Calculated properties

## hcp Ni
PBE results
DOS within ~0.2 eV of E_F: 2.107 states/eV per atom
spin polarization around the Fermi energy: -83.50 %
largest atomic spin magnetic moment: 0.643 Bohr magnetons
E − E_fcc: 24.57 meV per atom
expt.: Ni (Fm-3m): ordered moment 0.6 μB (for Ni, reduced to saturation at 0 K)

## hexagonal Li3P, +0.5% biaxial strain in the (11-20) plane
PBE results
length of lattice vector a: 4.260 angstrom
unit-cell parameter c: 7.621 angstrom
density: 1.441 g/cm3
mean NN distance: 2.492 angstrom
minimum distance from Li to its nearest neighbors: 2.453 angstrom
d_max from Li to its first coordination shell: 2.776 angstrom
expt.: unstrained Li3P (Na3As type, P63/mmc): a = 4.26, c = 7.58 Å, density 1.43 g/cm³ (298 K)

## RbNiSn3O8 (#8)
r2SCAN results
largest atomic spin magnetic moment: 1.050 Bohr magnetons

## TiO2(B)
PBE results
computed min. direct gap: 2.937 eV
expt.: TiO2 (anatase, I41/amd): smallest direct gap 3.5 eV

## Hf2Ti5N7 (#12), C2/m order with 48% unlike pairs
PBE results
computed E_gap: 0.00 eV

## GeSi3 (#12), at 4 GPa
GFN1-xTB (tight binding) results
lowest optical phonon frequency at Γ (imaginary shown as negative): 69.23 cm⁻¹

## Ba2MnFeO6 (#123), -1.6% uniaxial strain along [100]
PBEsol results
magnetization M: 0.68 μ_B/atom

## YSc2InN4 (#119), +2% biaxial strain in the (001) plane
PBE results
strain energy E_s: 9.516 meV per atom
⟨σ_∥⟩ (tension positive): 5.848 GPa